{"formula": "HfSiCSn", "sg": "No. 156", "xc": "rVV10", "volume [Å3/atom]": 18}
{"formula": "Al4P2AsSb", "sg": "No. 25", "xc": "WC", "calculated band-gap energy [eV]": 0.5}
{"formula": "Ni3GeSi2", "sg": "Pm", "case": "+1% uniaxial strain along [001]", "xc": "DFT-PBEsol", "mean density of states in a window of roughly ±0.4 eV centred on EF [states/eV per atom]": 0.309}
{"formula": "NiMnP", "sg": "No. 189", "case": "+1.6% equibiaxial strain in (11-20), other strain components zero", "xc": "DFT-PBE", "mean density of states in a window of roughly ±0.2 eV centred on EF [states/eV per atom]": 0.631, "spin polarization P close to the Fermi level [%]": -40.56, "largest on-site spin moment [Bohr magnetons]": 2.744}
{"formula": "WGeSi", "sg": "No. 8", "case": "ε_[010] = +1%, uniaxial", "xc": "DFT (LDA)", "unit cell dimension a [Å]": 12.12, "unit cell dimension b [Å]": 4.623, "c lattice constant [Å]": 4.576, "density [g/cm3]": 11.26, "average nearest-neighbor distance ⟨dNN⟩ [Å]": 2.589, "shortest bond length from W to its first coordination sphere [Å]": 2.547}
{"formula": "GePb4C5", "sg": "R3m", "xc": "rev-vdW-DF2", "volume [Å3/atom]": 17}
{"formula": "InSc3O6", "sg": "Cm", "xc": "MACE-MPA-0 (machine-learned potential)", "formation energy [eV atom⁻¹]": -3.1}
{"formula": "NiCo2PO7", "sg": "No. 8", "xc": "DFT-r2SCAN", "largest on-site spin moment [Bohr magnetons]": 2.910}
{"formula": "ZnCd3S2Se2", "sg": "No. 6", "xc": "HSE06@PBE", "calculated band-gap energy [eV]": 1.5}
{"formula": "MgGeO2", "sg": "No. 99", "xc": "DFT (LDA)", "remark": "doubtful: it includes the strain energy of another functional's geometry", "formation energy [eV atom⁻¹]": -2.0}
{"formula": "Zr5Se6Te4", "sg": "P3m1", "xc": "DFT-r2SCAN", "mean density of states in a window of roughly ±0.4 eV centred on EF [states/eV per atom]": 0.190}
{"formula": "WSeTe", "case": "sheet", "xc": "r2SCAN+D3(BJ)", "remark": "without LO-TO splitting", "maximum zone-center phonon frequency (no LO-TO splitting) [cm^-1]": 284}
{"formula": "SnMoS3Se", "sg": "P3m1", "xc": "DFT (LDA)", "volume [Å3/atom]": 20}
{"formula": "SnGeTe2", "sg": "No. 166", "xc": "MACE-MPA-0 (machine-learned potential)", "volume [Å3/atom]": 30}
{"formula": "Cu3Co5", "sg": "No. 187", "case": "+2.4% equibiaxial strain in (0001), other strain components zero", "xc": "EAM (force field)", "E(ε) − E(0) [meV per atom]": 14.21, "direction-averaged in-plane stress σip (positive for tension) [GPa]": 7.704}
{"formula": "LiC", "sg": "No. 71", "xc": "GLLB-SC", "direction-averaged hole mass mh (harmonic mean) [m0]": 2.573}
{"formula": "wurtzite ZnTe", "sg": "P63mc", "experimental value": "ZnTe (P63mc): band gap 2.3 eV (nanostructure, micro-photoluminescence of single nanowires at room temperature)", "xc": "GW (G₀W₀@PBE)", "calculated minimum vertical band gap [eV]": 2.300}
{"formula": "NbYO4", "sg": "No. 115", "xc": "DFT-PBEsol", "remark": "doubtful", "effective mass of electrons [m0]": 0.60}
{"formula": "GaAs", "experimental value": "bulk modulus 75 GPa (cubic)", "xc": "RPBE+D3", "bulk elastic modulus [GPa]": 66}
{"formula": "TiZrCaSrO6", "sg": "No. 25", "xc": "MACE-MPA-0 (machine-learned potential)", "volume [Å3/atom]": 14}
{"formula": "Cr2AlAs", "sg": "P21", "case": "+3% biaxial strain in the (100) plane", "xc": "DFT-PBEsol", "mean density of states in a window of roughly ±0.2 eV centred on EF [states/eV per atom]": 0.824, "spin polarization P close to the Fermi level [%]": 12.97, "largest on-site spin moment [Bohr magnetons]": 1.586, "direction-averaged in-plane stress σip (positive for tension) [GPa]": 7.176}
{"formula": "Li4Br3Cl", "sg": "No. 221", "xc": "DFT-PBE", "formation energy [eV atom⁻¹]": -1.7}
{"formula": "Ga3AlAs2Bi2", "sg": "No. 6", "case": "under biaxial strain of +2% in the (001) plane", "xc": "DFT-PBEsol", "mean density of states in a window of roughly ±0.2 eV centred on EF [states/eV per atom]": 0.094}
{"formula": "gamma′-Ni3Al", "sg": "Pm-3m", "experimental value": "ordered moment 0.075 μB (cubic Cu3Au type (L1_2), for Ni, magnetisation)", "xc": "DFT-r2SCAN", "mean density of states in a window of roughly ±0.2 eV centred on EF [states/eV per atom]": 0.543, "average band velocity magnitude at EF [10⁵ m/s]": 3.268, "spin polarization P close to the Fermi level [%]": -61.05, "largest on-site spin moment [Bohr magnetons]": 0.373}